formula & space group & method & result & experimental value \\
\hline
La$_{2}$Hf$_{2}$Ta$_{2}$N$_{5}$ & #166 & DFT-r2SCAN & mean atomic volume 13.9 Å^3/atom & - \\
Cs$_{4}$Ni$_{3}$PtO$_{8}$ & #38 & DFT-r2SCAN & theoretical energy gap 0.00 eV & - \\
K$_{3}$CuO$_{4}$ & #71 & DFT-r2SCAN & calculated density 2.96 g/cm3; energy above the convex hull of competing phases 144 meV per atom; cohesion energy 3.25 eV per atom & - \\
LiRuP3 & P63/mmc & DFT-r2SCAN & mean atomic volume 15.6 Å^3/atom & - \\
LuFe4P2 & P42/mnm & DFT-r2SCAN & maximum local magnetic moment 2.65 μ_B; net magnetization 1.26 T; Fermi-level spin polarization magnitude 59 %; min(E$_{non}$-FM) − E$_{FM}$ 42 meV per magnetic atom & - \\
Ba$_{3}$Mn$_{2}$Fe$_{2}$O$_{8}$ & #1 & DFT-r2SCAN & net spin moment 0.00 Bohr magnetons per atom & - \\
cobalt metagermanate (CoGeO$_{3}$) & #161 & r²SCAN+U & mean atomic volume 9.6 Å^3/atom & CoGeO3 (C2/c): volume 11.11 Å³/atom (diffraction) \\
NiRu3Rh2 & P-62m & DFT-PBEsol & calculated density 12.12 g/cm3; DOS(E$_{F}$) 1.34 per eV per atom & - \\